Task: estimate the hybrid DFT (HSE06) result for Cu₃Ru [Fm3̄m].
Answer: magnetization M 0.51 μB per atom

Q: What does hybrid DFT (HSE06) give for VBO₃ [R3̄c] (with the lattice vectors of AlBO₃)?
A: The magnetization M is 0.40 μB per atom.
In experiments on unstrained VBO3 (R-3c), the net moment is 0.362 μB/atom (from static magnetisation).

Task: estimate the DFT (r2SCAN) result for antiperovskite SnCo₃C (-2.4% (001) biaxial strain).
Answer: magnetization M 0.56 μB per atom

Q: What does LAK give for Fe₄Mn [I4/mmm]?
A: The magnetization M is 2.82 μB per atom.

Task: estimate the DFT (PBEsol) result for Co₂Gd [F4̄3m].
Answer: magnetization M 0.00 μB per atom
When Co2Gd (phase not stated) is measured, the saturation moment per atom is 1.67 μB (4.2 K, crystalline compound).

Q: What does vdW-DF-cx give for HfVAsP [Imm2] (on the lattice of TaVAsP)?
A: The magnetization M is 0.00 μB per atom.

Task: estimate the DFT (PBE) result for Ba2TiRuO6 [C2/m].
Answer: magnetization M 0.19 μB per atom

Task: estimate the DFT (PBE) result for K2NiF4-type RuSr₂O₄ (-1.6% (001) biaxial strain).
Answer: magnetization M 0.03 μB per atom

Task: estimate the DFT (PBE) result for IrFeReTi [P4mm] (remark: doubtful).
Answer: magnetization M 0.41 μB per atom

Q: What does DFT (PBEsol) give for Cu₂Ni₂Ru [C2/m] (-3% (100) biaxial strain)?
A: The magnetization M is 0.36 μB per atom.

Q: What does revTPSS give for CaCu5-type LaNi5 [P6/mmm]?
A: The magnetization M is 0.26 μB per atom.

Q: What does DFT (PBE) give for Ni₂CoFe [Pmm2]?
A: The magnetization M is 1.40 μB per atom.